DFT results

Measurements on unstrained ZnS (2H, P63mc) find a band gap of 3.91 eV (2 K, gap at Gamma). When wurtzite ZnS (space group P63mc) (-0.5% uniaxial strain along [0001]) is calculated with HSE06@PBE, the calculated minimum direct band gap is 3.523 eV. We ran PET-OMat-S (machine-learned potential) on wurtzite GaN (space group P63mc) (-1.6% biaxial strain in the (11-20) plane) and found that its energy relative to the unstrained structure is 7.185 meV per atom and its average in-plane stress (tensile positive) is -6.065 GPa. In the lab, unstrained BP (F-43m) shows a volume of 11.77 Å³/atom (diffraction). We ran GFN1-xTB (tight binding) on zinc blende BP (space group F-43m, cubic) (-2.4% biaxial strain in the (001) plane) and found that its cell volume per atom is 11.6 A^3/atom. Experimentally, BAs (F-43m) has a volume of 13.63 Å³/atom (diffraction). We ran PBE on zinc blende BAs and found that its cell volume per atom is 13.9 A^3/atom.